Calculated properties

r2SCAN gives the (11-21) surface plane of Ti6CO2 (P-31m, #162) an E_vac − EF of 3.72 eV. HSE06 predicts that ordered YSe0.25S0.75 (P6_3/mmc, #194) has a calculated Eg of 0.00 eV. r2SCAN gives CaVF5 (C2/c) a volume per atom of 14.5 Å^3/atom. r²SCAN+rVV10 predicts that Pb2Cs2Se3 (C2/c, #15) has a bulk modulus B of 21 GPa. r2SCAN gives AlHf3C2 MAX phase a rigidity modulus of 131 GPa and an elastic modulus (E) of 311 GPa. evGW0 predicts that Sr7CaCr8O32 (P1) has a calculated Eg of 5.75 eV. r2SCAN predicts that the (1 3 1) surface plane of Zn2Na3SbO6 (C2/m, #12) has an ionisation energy of 5.01 eV. As measured, NiS (P63/mmc) has a band gap of 0.15 eV (hexagonal NiAs-type, low-temperature phase, single crystal, optical reflectivity). HSE06 predicts that alpha-NiS (P63/mmc) has a calculated Eg of 2.16 eV.